Calculated properties

* Pt$_{3}$Au$_{2}$ (P-3m1): LDA (VWN) near-Fermi-level density of states (DOS, window half-width ≈ 0.2 eV) 0.986 states/eV per atom
* caesium hexachloroniobate(V) (R-3m): PBEsol electron effective mass 1.03 m0
* TaSn$_{3}$S$_{5}$Se$_{3}$ (Pm): LDA (remark: doubtful: it includes the strain energy of another functional's geometry) E$_{form}$ -0.56 eV per atom
* MgCd$_{4}$Se$_{2}$Te$_{3}$ (R3m): PBEsol mean atomic volume 31.5 Å³/atom
* CuSeO3 (P-1), at 2 GPa: CHGNet 0.3.0+D3(BJ) (machine-learned potential) (remark: not the ground state; without LO-TO splitting) highest-frequency Γ mode without LO–TO splitting 748 cm⁻¹
* Heusler NbNi2Ga (Fm-3m): MS-B86bl mean atomic volume 13.0 Å³/atom
* SrRhO$_{6}$I (P312): HSE06 calculated bandgap 3.29 eV
* V$_{3}$Ru (Immm), cell parameters taken from Nb$_{3}$Ru: optB88-vdW near-Fermi-level density of states (DOS, window half-width ≈ 0.2 eV) 0.959 states/eV per atom, Fermi-surface average of v$_{F}$ 3.192 10⁵ m/s
* NaBHfO$_{4}$ (I-4): PBEsol E$_{form}$ -2.68 eV per atom
* Eu2CuZn (R3m): HSE06+D3(BJ) total magnetic moment per atom 3.76 μB per atom
* CoIn$_{2}$ (I4/mcm): SevenNet-0 (machine-learned potential) bulk modulus B 59 GPa
* ZnAsSe (P-3m1): HSE06 E$_{form}$ -0.38 eV per atom
* CaY$_{2}$Au$_{3}$ (P4/mmm): SCAN+rVV10 near-Fermi-level density of states (DOS, window half-width ≈ 0.2 eV) 0.608 states/eV per atom
* HfZrTi$_{2}$N$_{4}$ (Cmmm): PBEsol near-Fermi-level density of states (DOS, window half-width ≈ 0.2 eV) 0.413 states/eV per atom, G$_{Hill}$ 179.4 GPa, Hill-averaged Young's modulus 443.7 GPa, polycrystalline Poisson's ratio ν (Hill average) 0.236, polycrystalline longitudinal sound velocity 7.931 km/s, aggregate shear-wave velocity V$_{S}$ 4.660 km/s
* Mg$_{2}$NiZn (Fm-3m): HSE06 near-Fermi-level density of states (DOS, window half-width ≈ 0.2 eV) 0.294 states/eV per atom, Fermi-surface average of v$_{F}$ 11.21 10⁵ m/s, G$_{Hill}$ 34.71 GPa, Hill-averaged Young's modulus 89.76 GPa, elastic stiffness coefficient c$_{11}$ 89.69 GPa, elastic stiffness coefficient c$_{12}$ 63.66 GPa
* lanthanum copper oxysulfide (P4/nmm): HSE06 calculated minimum direct band gap 2.984 eV; vs experiment: band gap = 3.1 eV